Calculated properties

Calculations on monoclinic NiPt2Co in P2/m, no. 10 ((001) in-plane biaxial strain of -1.2%) with DFT-LDA yield a magnetic moment of 0.75 μB per atom.
Calculations on tetragonal TiSb2 in P4/nmm, no. 129 with HISS yield a density of states within about 0.2 eV of the Fermi level of 0.336 states/eV per atom.
With PBE0-1/3, we obtain for Sr2ScSbO6 in C2/m a volume of 12.8 Å³ per atom.
As measured, unstrained Te (crystalline tellurium, P3121) has a highest zone-centre phonon of 142 cm⁻¹ (Raman scattering). With HSE06 hybrid DFT, we obtain for Te in P3121 (+3% shear strain between [0001] and [1-100]) (remark: without LO-TO splitting) a highest zone-center phonon of 158 cm⁻¹.
With rVV10, we obtain for trigonal Sn2ZrS4Se2 in P3m1, no. 156 (uniaxial ε_[11-20] = +3%, ε_⊥ = 0) a lowest optical phonon at the zone centre (negative if imaginary) of 19.57 cm⁻¹.
Calculations on trigonal CdLiCsO2 in P3m1, no. 156 with DFT (PBEsol) yield a hole mass (harmonic mean over directions) of 1.015 m_e, a shear modulus (Hill average) of 25.89 GPa, a Young's modulus (Hill average) of 67.90 GPa, an elastic constant C11 of 85.82 GPa and an elastic constant C12 of 33.83 GPa.
With r2SCAN meta-GGA, we obtain for orthorhombic Zr3HfC2N2 in Cmmm, no. 65 a formation energy of -1.57 eV per atom.
As measured, CuTi (P4/mmm) has a volume of 14.08 Å³/atom (diffraction). With MACE-MPA-0 (machine-learned potential), we obtain for δ-CuTi in P4/mmm, no. 123 a volume of 14.4 Å³ per atom.
Calculations on rhombohedral Ta4Ti in R-3m, no. 166 ((0001) in-plane biaxial strain of -1.2%) with PBEsol+SOC yield a density of states within about 0.2 eV of the Fermi level of 1.581 states/eV per atom.
With vdW-DF3-opt1, we obtain for orthorhombic Sc2BaS2Se2 in Cccm, no. 66 a computed band gap of 2.06 eV.
Calculations on cubic InAuTi in F-43m, no. 216 with mBJ yield an electron effective mass of 0.67 electron masses.
Calculations on tetragonal NbK2O3F in I4mm, no. 107 with HSE06 hybrid DFT yield a computed band gap of 3.08 eV.
Calculations on CoPdCu in Imm2 with DFT (PBEsol) yield a density of states within about 0.2 eV of the Fermi level of 1.191 states/eV per atom, a mean Fermi velocity of 2.437 10⁵ m/s, a spin polarisation near the Fermi level of -75.87 % and a largest spin moment on one atom of 1.853 μB.
Calculations on monoclinic GeIBr2 in C2/m, no. 12 (at a pressure of 4 GPa) with rVV10 (remark: without LO-TO splitting) yield a highest zone-center phonon of 307 cm⁻¹.
Experimentally, unstrained InS (Pnnm) has a volume of 23.29 Å³/atom (diffraction). Calculations on orthorhombic InS in Pnnm, no. 58 ((001) in-plane biaxial strain of +0.5%) with DFT (PBEsol) yield a volume of 23.2 Å³ per atom.
With r2SCAN meta-GGA, we obtain for Ca2AuPd in P4/mmm a phonon-limited resistivity at 300 K of 11.0 μΩ cm.